Simulation summary

Compound; Space group; Case; Theory; Remark; Result; lab value
zinc-blende BeS; F-43m; -1% uniaxial strain along [001]; M06-SX; -; calculated band gap 4.06 eV; unstrained BeS (F-43m): band gap 5.5 eV
zinc-blende indium(III) phosphide; -; -; r2SCAN; -; cell volume per atom 25.8 Å³ per atom; volume 25.03 Å³/atom (diffraction)
MgSc2Ga; P4/mmm; -; r2SCAN; doubtful; "phonon-limited in-plane resistivity ρab at 300 K 38.90 μΩ cm; c-axis electron-phonon resistivity at 300 K 29.58 μΩ cm; λ 0.301; mean free path le of conduction electrons at 300 K 4.608 nm"; -
InMn₂Ge; P4/mmm; -; PET-OMat-S (machine-learned potential); -; "G_VRH 18.36 GPa; isotropic Young's modulus in the Voigt–Reuss–Hill (VRH) scheme 51.10 GPa; C11 140.8 GPa; C12 62.08 GPa; C13 66.86 GPa; C33 75.85 GPa"; -
ordered In₀.₂Ga₀.₈P₀.₆As₀.₄; R3m; at 1.5 gigapascals; PBEsol; -; cell volume per atom 21.7 Å³ per atom; -
Ir2As2TeSe; P21; -; PBEsol; -; cell volume per atom 18.6 Å³ per atom; -
AgRuBa₂C; P4/mmm; -; MACE-MPA-0 (machine-learned potential); without LO-TO splitting; highest phonon wavenumber at q = 0 (without LO–TO splitting) 352 cm^-1; -
1T-TiTe2; P-3m1; +0.5% uniaxial strain along [1-100]; HSE06+D3(BJ); without LO-TO splitting; highest phonon wavenumber at q = 0 (without LO–TO splitting) 313 cm^-1; -
ordered Ba₀.₅Sr₀.₅GaSi; Pmm2; -; LDA; doubtful: it includes the strain energy of another functional's geometry; enthalpy of mixing ΔH_mix from the P-6m2 end members SrGaSi and BaGaSi 8.174 meV atom⁻¹; -
Ag₃SbO₄; P-43n; under uniaxial strain of +2% in the [110] direction, other dimensions fixed; PBEsol; -; lowest q = 0 optical phonon frequency ν_opt (minus sign if imaginary) 25.34 cm^-1; -
ordered Mg₀.₇₅Zn₀.₂₅Se; P-43m; -; rMGGAC; -; harmonic mean of the directional hole effective masses 0.567 m₀; -
ZnNi₃Ag₂; P4/mmm; -; PET-OMat-S (machine-learned potential); -; "C44 86.53 GPa; Poisson's ratio (Hill) 0.373; longitudinal sound speed in the polycrystalline material 4.421 km/s; polycrystalline shear wave velocity 1.991 km/s; Debye temperature from elastic constants 281.2 K"; -
CuSrGe; P6₃/mmc; under biaxial strain of +1.6% in the (11-20) plane, other dimensions fixed; r2SCAN; without LO-TO splitting; highest phonon wavenumber at q = 0 (without LO–TO splitting) 214 cm^-1; -
AlTlLi₂Se₄; I-4; -1% (001) biaxial strain; DD-PBE0; -; calculated band gap 2.53 eV; -
Al₃Ba₃Ge₂SbO₁₄; P321; -; SevenNet-l3i5+D3(BJ) (machine-learned potential); without LO-TO splitting; highest phonon wavenumber at q = 0 (without LO–TO splitting) 830 cm^-1; -
RhNaRb₂I₄Br₂; C2/m; at 2 gigapascals; TASK; -; calculated minimum direct band gap 1.667 eV; -